First-principles data

SCAN+rVV10 predicts that In2Al3Sb5 (No. 44) has a computed bandgap energy of 0.74 eV.
MACE-MPA-0 (machine-learned potential) predicts that Cl substituting for O in Cs3IrO4 (I4/mmm) (1 in 16) has a ΔE_sub of -0.11 eV.
GGA-PBEsol gives Ba2MgBi2 (No. 36) a B_0 of 29 GPa.
rev-vdW-DF2 gives the (100) surface plane of SrZn2Ge2 (No. 129) (t_film = 8.7 Å) a mean density of states in a window of roughly ±0.2 eV centred on E_F of 0.323 states/eV per atom.
HSE06+D3 predicts that a sheet of SbAsTe3 (Pnma) (1 layer) has an average nearest-neighbor distance of 2.776 Å, a vertical distance between the top and bottom atoms of 6.589 Å, a unit-cell edge length a of 4.086 Å and a b lattice parameter of 10.05 Å.
GGA-PBEsol gives IrCo7Ni2 (No. 12) a formation energy of 0.04 eV per atom.
GGA-PBEsol predicts that Sb substituting for As in H2CuFe2As2O10 (P-1) (1 in 4) (remark: not the ground state; doubtful) has a total magnetic moment per cell of 18 Bohr magnetons and a largest on-site spin moment of 3.818 Bohr magnetons.
DFT-LDA gives the (100) surface of Sn3TeSe3 (P21/m) (8.8 Å film) a surface energy per unit area of 0.22 J/m².
r2SCAN meta-GGA gives a thin (11-20)-oriented layer of LaFe2Si (thickness: approx. 8 Å, indexing: ordered cell, substitution: Mn for outermost Fe) a computed bandgap energy of 0.00 eV.
r2SCAN meta-GGA predicts that Na2LiMoO3F3 (No. 146) (remark: doubtful: the cell and its end members may not have kept one structure) has an energy of mixing ΔE_mix (reference states: Na3MoO3F3 and Li3MoO3F3, both in space group R3) of 8.138 meV per atom.
GGA-PBEsol predicts that Sr2Ag2Ga (No. 15) has a Debye temperature derived from elastic moduli of 187.3 K.
TM predicts that a W_Zr center in ZrZn3 (No. 221) (1/8 substitution) has a mean density of states in a window of roughly ±0.4 eV centred on E_F of 0.573 states/eV per atom.
GGA-PBEsol gives a Gd_Nb center in ilmenite-type lithium metaniobate (1/8 substitution) a total magnetic moment per cell of 7 Bohr magnetons and a largest on-site spin moment of 6.719 Bohr magnetons.
CHGNet 0.3.0 (machine-learned potential) gives Cr5Rh (No. 123) a volume of 12.2 Å3/atom.
DFT-LDA predicts that Si substituting for C in MgScZr2C (P4/mmm) (1 in 6) has a mean density of states in a window of roughly ±0.4 eV centred on E_F of 0.786 states/eV per atom.
GGA-PBEsol gives SrBiVO5 (No. 2) a formation energy of -2.35 eV per atom.
r2SCAN meta-GGA predicts that a thin (10-10)-oriented layer of TaAu5 (~13 Å thick ({11-20} of the parent hexagonal lattice), outermost Au replaced by Hg) has a mean density of states in a window of roughly ±0.2 eV centred on E_F of 0.526 states/eV per atom.
r2SCAN meta-GGA predicts that ThCr2Si2-type BaRh2As2 (I4/mmm) has a unit-cell edge length a of 4.053 Å, a unit cell dimension c of 13.03 Å, a crystal density of 7.646 g/cm^3, an average nearest-neighbor distance of 2.644 Å and a min. internuclear distance of 2.447 Å. In experiments on BaRh2As2 (I4/mmm), a = 4.056, c = 12.797 Å (tetragonal ThCr2Si2 type, 293 K, single crystal X-ray diffraction).
r2SCAN meta-GGA predicts that a Pt_Ir center in RuIrNi2Al4 (No. 166) (1/4 substitution) has a ΔE_sub of -0.03 eV.
LAK gives the (11-20) surface plane of Rb2MgFeH6 (No. 164) (t_film = 11.9 Å) an ionization energy of 2.67 eV.
HSE06 hybrid DFT predicts that Ba4CuAu2 (No. 12) has a volume of 41.1 Å3/atom.
GGA-PBEsol gives a Se_P center (next to 2 Al and 2 In) in In2Al4N3P3 (No. 8) (16.7% Se-doped) a mean density of states in a window of roughly ±0.4 eV centred on E_F of 0.154 states/eV per atom.
mBEEF predicts that a thin (110)-oriented layer of Sr4Mg3Zn2 (thickness: approx. 8 Å, indexing: ordered cell, substitution: In for outermost Zn) has a mean density of states in a window of roughly ±0.2 eV centred on E_F of 0.854 states/eV per atom.
GGA-PBEsol predicts that Ta2Pd4AgHg2 (C2/m) has a computed bandgap energy of 0.00 eV.